First-principles data

PBEsol gives Co1 Ni1 Pt6 Si8 (space group No. 8) (+1% biaxial strain in the (001) plane) a mean atomic volume of 14.2 Å3/atom.
PBEsol predicts that Al1 Bi2 Fe1 O6 (space group No. 146) (+0.75% uniaxial strain along [0001]) (remark: not the ground state) has a mean atomic volume of 11.8 Å3/atom.
rVV10 predicts that Fe1 S2 Se2 V1 (space group No. 187) has a total magnetic moment per atom of 0.38 Bohr magnetons per atom.
rSCAN gives Al8 Cu4 Y1 (space group No. 139) a mean density of states in a window of roughly ±0.4 eV centred on E_F of 0.241 states/eV per atom.
LDA gives Ge1 O2 (space group No. 92) (remark: doubtful) an E − E(Fd-3m) of -130.8 meV atom⁻¹.
AM05 predicts that Ru1 Si1 (space group No. 216) has an E − E(P213) of 1137 meV atom⁻¹.
HSEsol gives a freestanding sheet of S2 Ti1 an ionization potential (IP) of 6.03 eV.
PBE predicts that Cl3 Cs1 I1 Rb3 (space group No. 221) (+2% uniaxial strain along [110]) has a m_h* (harmonic average over directions) of 1.496 m0, an energy difference ΔE with respect to the unstrained lattice of 0.628 meV atom⁻¹ and a uniaxial stress (tension positive) of 0.257 GPa.
PBE predicts that cubic HfO2 (space group No. 225) (remark: doubtful) has an elastic tensor component C12 of 96.22 GPa.
HSE06@PBE gives Cl1 P1 Si1 (space group No. 1) (-1.6% uniaxial strain along [001]) a computed band-gap energy of 1.34 eV.
r2SCAN+rVV10 predicts that B1 C1 Nb1 V1 (space group No. 160) (+3% uniaxial strain along [0001]) has a mean atomic volume of 10.7 Å3/atom.
r2SCAN gives Hf2 Na1 O6 Sc1 (space group No. 38) an electron band mass of 0.71 m0.
PBE gives Ga1 In1 N4 Sc2 (space group No. 156) an electron band mass of 0.20 m0.
PBEsol gives kotoite-type Mg3B2O6 (-1.5% biaxial strain in the (010) plane) a m_h* (harmonic average over directions) of 3.422 m0, an energy difference ΔE with respect to the unstrained lattice of 4.647 meV atom⁻¹ and an average in-plane stress (σ_xx + σ_yy)/2 (tensile > 0) of -5.066 GPa.
PBEsol gives Al2 As1 P1 (space group No. 115) (+2% uniaxial strain along [110], other dimensions held) a computed band-gap energy of 1.30 eV.
PBEsol predicts that Hf1 O8 Zr3 (space group No. 25) (+2.4% uniaxial strain along [001]) has a longest O–X distance (X = first-shell neighbor) of 2.656 Å and a mean lateral strain ε_lat of -0.245 %.
PBE predicts that Ga1 N4 Sc2 Y1 (space group No. 123) (+0.75% biaxial strain in the (001) plane) has a lattice parameter a of 3.317 Å, a c lattice constant of 8.912 Å, a density ρ of 5.159 g/cc, a nearest-neighbor distance averaged over all atoms of 2.139 Å, a min. Sc–1NN distance of 2.075 Å and a longest Sc–X distance (X = first-shell neighbor) of 2.381 Å.
PBE gives rock-salt InN (space group No. 225) a mean atomic volume of 13.0 Å3/atom. Measurements on InN (P63mc) find a volume of 15.39 Å³/atom (diffraction).
MACE-MPA-0 (machine-learned potential) gives Ge1 Sn1 Te2 (space group No. 12) (R-3m order) a ΔE vs. C2 order of -1.127 meV atom⁻¹.
r2SCAN gives Si2CGe (space group Cm) (+3% uniaxial strain along [100]) a mean atomic volume of 14.9 Å3/atom.
PBE predicts that Al4 As3 P1 (space group No. 121) has a m_h* (harmonic average over directions) of 0.257 m0.
PBEsol gives HfWN2 (space group P-3m1) a mean atomic volume of 10.7 Å3/atom.
PBE predicts that Li1 Mg1 Sn1 (space group No. 216) has a density ρ of 3.750 g/cc, a nearest-neighbor distance averaged over all atoms of 2.783 Å, a lattice parameter a of 6.428 Å and a ⟨d_NN⟩ (Li site, 8-fold coordination) of 2.783 Å.
MACE-MPA-0+D3(BJ) (machine-learned potential) predicts that Cd1 O4 Zn3 (space group No. 160) has an elastic tensor component C44 of 22.93 GPa, a polycrystalline Poisson's ratio ν (Hill average) of 0.383, a longitudinal sound velocity v_l (polycrystalline) of 5.218 km/s, an aggregate shear-wave velocity V_S of 2.271 km/s and a Debye temperature from elastic wave velocities of 323.5 K.